First-principles data

## RuCoB2 (space group P2_1/m), on the lattice of FeCoB2
revTPSS results
electronic DOS in a window of about ±0.2 eV centered on the Fermi energy: 0.709 states/eV per atom

## NiCu2Zn (space group P4/mmm), -1% biaxial strain in the (001) plane
PET-MAD-S 1.6 (machine-learned potential) results
elastic strain energy: 1.626 meV per atom
average in-plane stress (σ_xx + σ_yy)/2 (tensile > 0): -2.336 GPa

## Pt2Mo-type VNi2
r2SCAN results
lattice parameter a: 2.503 Å
length of lattice vector b: 3.531 Å
c lattice constant: 7.537 Å
ρ: 8.394 g cm⁻³
mean NN distance: 2.494 Å
smallest first-neighbour distance of nickel: 2.491 Å
observed: a = 2.559, b = 3.549, c = 7.641 Å (diffraction, on the paper's own axes)

## CrVO4-type PVO4, -3.6% uniaxial strain along [100], other dimensions held
PBEsol results
remark: not the ground state
calculated band-gap energy: 0.00 eV